DFT results

crystal & symmetry & system & theory & remark & result & measured \\
\hline
(10-10)-oriented indium nitride surface & - & 9.2 Å film & DFT (PBEsol) & - & specific surface energy 1.35 J m-2 & - \\
ordered Sc0.5Al0.5N & P4/mmm & - & DFT (PBE) & - & theoretical E_gap 0.73 eV & - \\
(11-20)-oriented wurtzite cadmium telluride surface & P63mc & 9.3 Å film & PBE+D3(BJ) & - & theoretical lowest direct band-gap energy E_dir 1.567 eV & CdTe (P63mc): band gap = 1.47 eV (film, UV-Vis absorption) \\
Al2YInN4 & P-42m & C-for-N substitution, 25% C & PBE0@PBE & - & theoretical HOMO-LUMO energy gap ΔEHL 2.204 eV; total magnetic moment per cell 1 μ_B; largest local magnetic moment (spin contribution) 0.228 μ_B & - \\
Cu4OSe & P-43m & (110) surface, 6.6 Å film & DFT (PBEsol) & - & average distance from each atom to its closest neighbor 1.940 angstrom; height difference between the highest and lowest nuclei in the film 4.302 angstrom; shortest nearest-neighbor distance 1.861 angstrom & - \\
(001)-oriented SnPtS surface & P213 & 12.2 Å film & MACE-MPA-0+D3(BJ) (machine-learned potential) & - & specific surface energy 1.08 J m-2 & - \\
Sc4YN5 & R-3m & neutral N vacancy (site 2 of 3), 30-atom cell, from the pure elements & DFT (PBE) & doubtful: it includes the strain energy of another functional's geometry & formation enthalpy 3.15 eV & - \\
Ag & Fm-3m & (001) surface, 6.2 Å film & PET-MAD-S 1.6 (machine-learned potential) & - & specific surface energy 1.04 J m-2 & Ag (Fm-3m): mean surface energy = 1.14 J/m² (crystal-vapour) \\
cobalt aluminide & R-3m & - & DFT (PBEsol) & - & magnetic moment per atom 0.32 μB per atom & - \\
WMoC & P21212 & neutral W vacancy, 24-atom cell & r2SCAN meta-GGA & - & mean radial displacement of the defect's first coordination shell (positive outward) -0.056 angstrom; maximum host-atom displacement 0.121 angstrom & - \\
FeInO3 & P63/mmc & neutral Fe vacancy, 30-atom cell, from the pure elements & DFT-LDA & - & formation enthalpy 2.47 eV & - \\
Cd3Mg3S5Se & P3m1 & neutral Se-on-S antisite (site 2 of 5), 36-atom cell & DFT (PBE) & - & mean radial displacement of the defect's first coordination shell (positive outward) 0.091 angstrom; maximum host-atom displacement 0.119 angstrom & - \\
(100)-oriented Al2GaInN4 surface & I-4 & 4.5 Å film & r2SCAN meta-GGA & - & average distance from each atom to its closest neighbor 1.805 angstrom; height difference between the highest and lowest nuclei in the film 3.486 angstrom; shortest nearest-neighbor distance 1.507 angstrom & - \\
thallium(III) oxide & R-3c & neutral O vacancy, 30-atom cell & DFT (PBE) & - & mean radial displacement of the defect's first coordination shell (positive outward) 0.029 angstrom; maximum host-atom displacement 0.199 angstrom & - \\
AlInO3 & Cc & - & DFT (PBE) & doubtful: it includes the strain energy of another functional's geometry & ΔEf -2.19 eV per atom & - \\
Al2In3P2As3 & Cm & neutral Al-on-P antisite (site 2 of 2), 30-atom cell, from the pure elements & PET-OMat-S (machine-learned potential) & - & formation enthalpy 2.79 eV & - \\